Compound & Space group & Case & experiment & Functional & Remark & Result \\
\hline
TiO2 & P3221 & - & TiO2 (anatase, I41/amd): hole mass = 0.8 m_e (298 K) & r2SCAN meta-GGA & doubtful & harmonic average of the effective mass of holes over crystal directions 1.740 m0 \\
tetragonal TiZrPb$_2$O$_6$ & P4/mmm, #123 & - & - & WC & - & calculated energy band gap 1.7 eV \\
orthorhombic Sn$_8$ZnNi & C222, #21 & +0.75% biaxial strain parallel to (100) & - & DFT-LDA & - & calculated energy band gap 0.0 eV \\
1T-TiSe$_2$ & - & - & volume = 21.60 Å³/atom (diffraction) & PBE+D3(BJ) & - & mean atomic volume 21 Å³ per atom \\
hexagonal PtVSi & P$\bar{6}$2m, #189 & - & - & PW91 & not the ground state & N(E) within ~0.2 eV of E$_F$ 0.573 states/eV per atom; degree of spin polarisation around E$_F$ 9.61 %; maximum local spin moment 0.999 Bohr magnetons \\
orthorhombic Ta$_2$LiO$_5$ & Cmcm, #63 & - & - & AM05 & - & mean atomic volume 14 Å³ per atom \\
monoclinic BiAgO$_2$ & C2/c, #15 & - & - & revPBE & - & harmonic average of the effective mass of holes over crystal directions 0.613 m0 \\
cubic TaC & Fm$\bar{3}$m, #225 & fixed VC cell & unstrained TaC (B1, Fm-3m): shear modulus = 220 GPa (300 K); unstrained TaC (face-centered cubic, Fm-3m): Young's modulus = 537 GPa & DFT (PBEsol) & - & N(E) within ~0.2 eV of E$_F$ 0.251 states/eV per atom; Fermi-surface average of v$_F$ 11.05 10⁵ m/s; isotropic shear modulus μ (Hill approximation) 387.5 GPa; aggregate Young's modulus Y (VRH) 1000 GPa; C11 1789 GPa; C12 297.7 GPa \\
hexagonal BiMg$_2$ & P6/mmm, #191 & - & - & PET-OMat-S (machine-learned potential) & without LO-TO splitting & highest Γ-point phonon frequency 227 cm^-1 \\
orthorhombic Ti$_2$HfBaO$_7$ & Imma, #74 & under an applied pressure of 16 GPa & - & r2SCAN meta-GGA & - & mean atomic volume 11 Å³ per atom \\
monoclinic Co$_2$RhIr & Cm, #8 & +1% uniaxial deformation along [010] & - & optB88-vdW & - & net magnetization 0.6 μB/atom \\
cubic HfO$_2$ & Fm$\bar{3}$m, #225 & - & volume = 11.15 Å³/atom (diffraction) & DFT (PBE) & - & mean atomic volume 11 Å³ per atom \\
rhombohedral Ga$_2$AsSb & R3m, #160 & +4.5% uniaxial deformation along [0001] & unstrained GaAs0.5Sb0.5 (alloy, F-43m): band gap = 0.81 eV & DFT (PBE) & - & calculated energy band gap 0.0 eV \\
hexagonal AgRu & P$\bar{6}$m2, #187 & - & - & DFT (PBE) & - & net magnetization 0.5 μB/atom \\
monoclinic Pt$_2$CoRh & C2/m, #12 & - & - & DFT-LDA & - & net magnetization 0.6 μB/atom \\
tetragonal AlInP$_2$ & P$\bar{4}$m2, #115 & -2% uniaxial deformation along [001] & - & GLLB-SC & - & harmonic average of the effective mass of holes over crystal directions 0.305 m0 \\